Computed values

TlCl (space group Fm-3m, cubic), +2.25% [001] uniaxial strain, lateral dimensions fixed by GLLB-SC => theoretical energy band gap 4.76 eV; vs lab value: unstrained TlCl (CsCl structure, Pm-3m): band gap 3.25 eV (4.2 K, indirect, X6+ to R6-)
PbFI, atomically thin sheet by HSE06 => theoretical energy band gap 3.23 eV
AgCuNiSn (space group F-43m, cubic) by LDA => theoretical energy band gap 0.00 eV
Hf2SnSiO8 (space group I-4m2, tetragonal) by HSEsol => theoretical energy band gap 5.22 eV
TaNbCN (space group P3m1, trigonal), biaxially strained by +2.4% in the (11-20) plane by MS2 => theoretical energy band gap 0.00 eV
Zn6S2Se3Te (space group Cm), -2.4% uniaxial strain along [010] by HSE06@PBE => theoretical energy band gap 1.84 eV
ZrPtS4 (space group P2/m, monoclinic), ε_[010] = -2%, uniaxial by PBE+D3(BJ) => theoretical energy band gap 0.64 eV
Cd3SnS4 (space group Cmmm, orthorhombic) by BLYP => theoretical energy band gap 0.00 eV
TiTaO4 (space group P-42_1m, tetragonal) by HSE06 => theoretical energy band gap 1.71 eV
Y2O3 (space group R-3c, rhombohedral), biaxially strained by +0.75% in the (0001) plane by HSE06@PBE => theoretical energy band gap 6.01 eV; vs lab value: unstrained Y2O3 (Ia-3): band gap 5.6 eV (approximate)
PbSnO3 (space group Amm2, orthorhombic) by GW (G₀W₀@PBE) => theoretical energy band gap 1.96 eV; vs lab value: PbSnO3 (Fd-3m): band gap 2.8 eV (powder, UV-vis diffuse reflectance)
t-Se, under an applied pressure of 1 GPa by LDA => theoretical energy band gap 0.22 eV; vs lab value: Se (gray, helical chains, P3121) at ambient pressure: band gap 1.84 eV